Within HSE06, Mg2ScTi3C2Sn2 (space group Fmmm) is found to have a V/N of 16.0 Å³/atom. Ti4Mo4C3N (space group I4mm) was studied in HISS, where its V/N equals 12.0 Å³/atom. Ca2Zn2SiGe (space group P-6m2) was studied in HSE06, where its V/N equals 21.7 Å³/atom. PbCdSn2Se4 (space group P2/m) was studied in LAK, where its V/N equals 28.8 Å³/atom. La2AuAl7 (space group P-4m2) was studied in r²SCAN, where its V/N equals 20.9 Å³/atom. BaNi3 (space group R-3m) (-1% uniaxial strain along [0001]) was studied in HSE06, where its V/N equals 18.9 Å³/atom. Within PET-OMat-S (machine-learned potential), Hf2NbRu2Cu (space group P4mm) is found to have a V/N of 16.6 Å³/atom. CdRh2In (space group Fm-3m) was studied in HSE06, where its V/N equals 16.2 Å³/atom. Ba3InO (space group Pm-3m) was studied in HSE06, where its V/N equals 33.4 Å³/atom. MgWRh2 (space group Cmmm) was studied in r²SCAN, where its V/N equals 14.8 Å³/atom. LaAlTe2 (space group Pm) was studied in HSE06, where its V/N equals 29.2 Å³/atom. SrLaIr (space group Cmcm) was studied in HSEsol, where its V/N equals 32.1 Å³/atom. MgBi4O8 (space group P-1) was studied in HISS, where its V/N equals 15.0 Å³/atom. Ti2AlSiGe (space group Imm2) was studied in PET-OMat-S (machine-learned potential), where its V/N equals 15.7 Å³/atom. LaYZnGa (space group Imm2) was studied in HSE06, where its V/N equals 25.0 Å³/atom. Measurements on C2F6O3 (P-1) at ambient pressure find a volume of 12.73 Å³/atom (diffraction). C2F6O3 (space group P-1) (at a pressure of 1.5 GPa) was studied in r2SCAN+D3(BJ), where its V/N equals 10.9 Å³/atom.